Simulation summary

At the HSE06 level, Ag16In8B8OS31 (P1) shows a theoretical band gap with spin-orbit coupling of 2.00 eV, a density of 4.82 g/cm³ and an energy above competing phases of 61 meV/atom.
According to r²SCAN, the (100) surface of MnCoGe (Pnma) has a surface energy of 1.56 J/m².
At the r²SCAN level, CsRe(PO₄)₂ (P3̄) shows a shear modulus of 25 GPa and a Young's modulus of 59 GPa.
According to HSE06, strontium orthostannate (Cmce) has a theoretical band gap of 4.61 eV. Experiment gives Sr2SnO4 (Cmce) an optical gap of 4.6 eV (roughly, at an unstated temperature, by optical absorption).
According to r2SCAN+rVV10, RhPdB (Fdd2) has a magnetic moment of 0.00 μB per atom.
At the r²SCAN level, K₃AgF₆ (P2₁/c) shows a formation energy of -2.34 eV per atom.
At the r2SCAN+rVV10 level, indium(I) sulfide (R3̄m) shows a magnetic moment of 0.00 μB per atom.
According to rev-vdW-DF2, NbMoS₄ (Pm) has a formation energy of -1.04 eV per atom.
According to r²SCAN, KCu₂S₃ (Cmcm) has a density of 3.48 g/cm³, an energy above competing phases of 29 meV/atom, a cohesive energy of 3.48 eV/atom and a states at Fermi level of 0.35 per eV per atom.
According to r2SCAN+rVV10, PtPb₂ (I4/mcm) has a density of 14.43 g/cm³, a cohesive energy of 4.28 eV/atom and a states at Fermi level of 0.46 per eV per atom.
At the r2SCAN+rVV10 level, magnesium indium selenide (R3̄m) shows a shear modulus of 16 GPa and a Young's modulus of 41 GPa.
At the HSE06 level, CaMg₂P₂ (P3̄m1) shows a theoretical least direct gap of 3.19 eV, a density of 2.32 g/cm³ and an energy above competing phases of -84 meV/atom.
According to r²SCAN, Pr2Tb3Si4 (P21/c) has a mean energy of a set of vacancies of 1.49 eV.
At the r²SCAN level, the (101̄) Ba₄Sn₁₁NbO₁₆ surface (Pm) shows a surface energy of 0.37 J/m².
At the r2SCAN+rVV10 level, MnGa₄ (Im3̄m) shows a largest atomic moment of 1.85 μB, a magnetisation of 0.00 T, a size of the spin polarisation at Fermi level of 0.00 % and a lead of parallel spins over the best other order of -139 meV per magnetic atom. Measurements on it find an ordered moment of 0.8 μB (for Mn, at 1.5 K, by neutron powder diffraction, on a polycrystal).
At the r²SCAN level, the (311) surface of Sc2RuRh (Fm-3m) shows a work function of 3.48 eV.